Calculated properties

When Ruddlesden–Popper O7Sr3Ti2 (uniaxial strain ε = -1.6% along [110]) is calculated with optB88-vdW, the computed band gap is 1.94 eV. As measured, unstrained O7Sr3Ti2 (I4/mmm) has a band gap of 3.44 eV (powder, 295 K, diffuse reflectance). We ran PBE on Li6SbBi (R-3m) and found that its lowest optical phonon at the zone centre (negative if imaginary) is 55.59 cm⁻¹. We ran RPBE on AgCrSeTe (R3m) (at 8 GPa) and found that its density of states within about 0.2 eV of the Fermi level is 0.310 states/eV per atom, its mean Fermi velocity is 4.117 10⁵ m/s, its spin polarisation near the Fermi level is 98.30 % and its largest spin moment on one atom is 3.131 μB. When a sheet of Ga2SeTe2 (on the lattice of Sb2SeTe2) is calculated with LDA, the computed band gap is 0.00 eV. When a two-dimensional crystal of phosphorus (in-plane εxx = εyy = -0.8%) is calculated with PBE, the electron affinity is 4.18 eV. We ran GW (G₀W₀@PBE) on antifluorite Li2Te (Fm-3m) and found that its computed band gap is 3.82 eV. When C4CoEu2 (Ibam, #72) is calculated with PBE+U, the lattice constant a is 7.605 Å, the lattice constant b is 10.89 Å and the lattice constant c is 5.232 Å. When Hf3CrN4 (Pm-3m) is calculated with PBE, the density of states within about 0.2 eV of the Fermi level is 0.301 states/eV per atom, the spin polarisation near the Fermi level is 15.38 %, the shear modulus (Hill average) is 158.9 GPa, the Young's modulus (Hill average) is 393.8 GPa, the elastic constant C11 is 534.0 GPa and the elastic constant C12 is 110.3 GPa. When magnesium sulfide (P6_3mc, #186) is calculated with r2SCAN, the mean electron effective mass is 0.28 electron masses. We ran PBE on cobalt triantimonide (Im-3, #204) (uniaxial strain ε = +0.5% along [111]) (remark: doubtful: the gap is so narrow that the bands may be crossed or inverted) and found that its computed smallest direct gap is 0.127 eV. Experimentally, unstrained CoSb3 (skutterudite, Im-3) has a band gap of 0.23 eV. We ran AM05 on Hf2O6Ti (P-3m1, #164) (at 20 GPa) and found that its computed smallest direct gap is 2.144 eV. We ran CHGNet 0.3.0 (machine-learned potential) on I2N2Sr2Ti (I4/mmm, #139) (at 10 GPa) and found that its volume is 19.8 Å³ per atom. When Fe2Pd3Pt2 (I4/mmm, #139) is calculated with AM05, the net magnetic moment is 0.99 μB per atom. We ran EAM (force field) on Co7Fe (Fmmm, #69) and found that its lowest optical phonon at the zone centre (negative if imaginary) is 117.9 cm⁻¹. We ran MACE-MPA-0 (machine-learned potential) on C3HfNbTa (P3m1, #156) (-3% [0001] uniaxial strain, lateral dimensions fixed) and found that its energy relative to the unstrained cell is 20.23 meV/atom and its uniaxial stress, positive in tension is -18.96 GPa. We ran HSE06@PBE on a two-dimensional crystal of bismuth sulfide (lattice fixed to that of Bi2Se3) and found that its ionization potential is 6.93 eV. When a two-dimensional crystal of GST124 (in-plane uniaxial ε = +1%, ⊥ shortest lattice translation) is calculated with PBEsol (remark: doubtful), the ionization potential is 4.54 eV. We ran PBEsol on a two-dimensional crystal of HfSSe3Sn and found that its lattice constant a is 3.670 Å, its lattice constant b is 6.598 Å, its mean distance to the nearest neighbour is 2.606 Å, its height between the outermost atoms is 3.171 Å, its shortest distance from Sn to its first shell of neighbours is 2.672 Å and its longest distance from Sn to its first shell of neighbours is 2.787 Å. When AsBaHg2P (P4mm, #99) is calculated with r2SCAN, the density is 7.030 g/cm³, the mean distance to the nearest neighbour is 2.803 Å, the lattice constant a is 4.549 Å, the lattice constant c is 7.355 Å and the mean distance from the Hg site to its 4 nearest neighbours is 2.802 Å. We ran MACE-MPA-0 (machine-learned potential) on CsH2O4Sb (P2_1, #4) (biaxial ε∥ = -2.25%, (001) plane) and found that its energy relative to the unstrained cell is 2.691 meV/atom and its mean in-plane stress, positive in tension is -1.067 GPa. We ran r2SCAN+rVV10 on rock-salt RbCl (Fm-3m) and found that its bulk modulus is 19 GPa. Measurements on it find a bulk modulus of 15.9 GPa (single crystal, 298 K, from single-crystal elastic constants). We ran LDA on a two-dimensional crystal of BiGeS4Sb and found that its computed band gap is 0.69 eV. We ran PBEsol on Hf2NbMoN4 (P-6m2) (+1% biaxial strain in the (0001) plane) and found that its volume is 10.8 Å³ per atom. We ran PBEsol on Ba3SrNb2O9 (P63/mmc) and found that its hole mass (harmonic mean over directions) is 2.342 m_e.